Simulation summary

Crystal & Symmetry & Case & Method & Remark & Energy of formation [eV per atom] & measured \\
\hline
InGaS2 & R3m & - & LDA & doubtful: it includes the strain energy of another functional's geometry & -0.62 & - \\
TiS2 & P-3m1 & two-dimensional crystal, 1 layer & PET-OMat-S (machine-learned potential) & doubtful: it includes the strain energy of another functional's geometry & -1.29 & - \\
BaAl4 & I4/mmm & - & GGA-PBE & doubtful: it includes the strain energy of another functional's geometry & -0.25 & formation enthalpy = -28 kcal/mol (298 K) \\
SnGe3O4 & I4mm & - & LDA & doubtful: it includes the strain energy of another functional's geometry & -1.34 & - \\
Si3Ge3N8 & Pm & - & LAK & doubtful: it includes the strain energy of another functional's geometry & -0.70 & - \\
Li3LaBi2 & P-3m1 & - & r²SCAN & doubtful: it includes the strain energy of another functional's geometry & -0.87 & - \\
CdGa4As4S & R3m & - & GGA-PBEsol & - & -0.37 & - \\
rhombohedral WS2 & - & two-dimensional crystal, 1 layer & LDA & - & -1.01 & - \\
rhombohedral LaOF & R-3m & - & PW91 & doubtful: it includes the strain energy of another functional's geometry & -3.95 & formation enthalpy = -1211 kJ/mol (powder, 298 K, oxide melt drop solution calorimetry) \\
YTlGe & Cmcm & - & GGA-PBE & - & -0.39 & - \\
PbO & Pmn2_1 & two-dimensional crystal, 1 layer & SevenNet-l3i5 (machine-learned potential) & doubtful: it includes the strain energy of another functional's geometry & -1.06 & - \\
MnWCoNi & Fmmm & - & r²SCAN & doubtful: it includes the strain energy of another functional's geometry & 0.22 & - \\